First-principles data

At the SCAN level, tetragonal lanthanum antimonide [P4/mmm, No. 123] (remark: doubtful) shows a N(E) within ~0.2 eV of E_F of 0.401 states/eV per atom and a Fermi velocity averaged over the Fermi surface of 3.749 10⁵ m/s.
According to SevenNet-l3i5 (machine-learned potential), monoclinic TaNbCN [Cm, No. 8] has a G_H of 105.1 GPa, a Hill-averaged Young's modulus of 281.4 GPa, a maximum zone-centre phonon frequency ω_max of the modelled cell of 697.7 1/cm, an energy relative to the ordered C2/m structure of -3.025 meV atom⁻¹, a Voigt-Reuss-Hill Poisson ratio ν_VRH of 0.338 and a longitudinal wave speed c_L in a polycrystal of 6.224 km/s.
According to DFT (r2SCAN), monoclinic La₄Bi₃Te [P2/c, No. 13] (+0.5% biaxial strain in the (100) plane) has a maximum first-shell Bi–neighbour separation r_max of 3.325 Å and an ε_⊥ (normal to the (100) plane) of -0.508 %.
According to N12, rhombohedral ordered Mg₀.₈Zn₀.₂Se [R3̄m, No. 166] has a formation enthalpy of -0.90 eV per atom.
According to hybrid DFT (HSE06), orthorhombic Ga₂SeTe₂ [Imm2, No. 44] (+1.5% uniaxial strain along [100]) has a maximum first-shell Te–neighbour separation r_max of 2.681 Å and a mean strain normal to the load axis of -0.285 %.
According to hybrid DFT (HSE06), rhombohedral KBiSn₂O₆ [R3, No. 146] has a calculated E_g of 3.17 eV.
When C31H16Br2N9 (P-1) at ambient pressure is measured, the volume is 12.22 Å³/atom (293 K, diffraction). At the HSE06+D3(BJ) level, C31H16Br2N9 [P-1] (at 1.5 GPa) (remark: doubtful: the cell isn't fully relaxed) shows a volume of 10.9 Å³/atom.
According to DFT (r2SCAN), tetragonal Sc₄ZnCuGa₂ [P4/mmm, No. 123] has a theoretical density of 5.091 g/cm3, a ⟨d_NN⟩ of 2.867 Å, a cell length a of 4.683 Å, a lattice parameter c of 6.666 Å and an average Cu-site bond length (8 nearest neighbors) of 2.860 Å.
At the SevenNet-0 (machine-learned potential) level, Zr6C2N [P-31m] (remark: without LO-TO splitting) shows a maximum zone-center phonon frequency (no LO-TO splitting) of 576 1/cm.
At the DFT (r2SCAN) level, tetragonal YCd₂Al₂ [I4/mmm, No. 139] shows a volume of 21.6 Å³/atom.
According to hybrid DFT (HSE06), Cu2NbVO6 [R3] (-1.5% uniaxial strain along [0001]) has a volume of 10.8 Å³/atom.
At the GW (G0W0 from r2SCAN) level, triclinic C₈H₆CrO₄ [P1̄, No. 2] shows a calculated E_g of 4.78 eV.
According to MEAM (force field), hexagonal Co₃Cu [P6̄m2, No. 187] (-1.6% biaxial strain in the (0001) plane) has a volume of 11.1 Å³/atom.
According to DFT (r2SCAN), orthorhombic W₂AlPt [Pmmm, No. 47] has a volume of 15.3 Å³/atom.
According to hybrid DFT (HSE06), monoclinic Sn₂Pt₂S₃Se₅ [Pm, No. 6] has a strong-absorption edge at α = 10 × 10⁴ cm⁻¹ of 1.957 eV, an optical reflectivity at a wavelength of 589 nm of 42.42 %, a refractive index at 589 nm of 4.589, an absorption index k at 589 nm of 0.801, a refractive index at 193 nm of 2.411 and an absorption index k at 193 nm of 1.857.
At the HSE06+D3 level, rhombohedral silver cyanide [R3m, No. 160] (+1% biaxial strain in the (11-20) plane) shows an ε_⊥ (normal to the (112̄0) plane) of -0.590 %.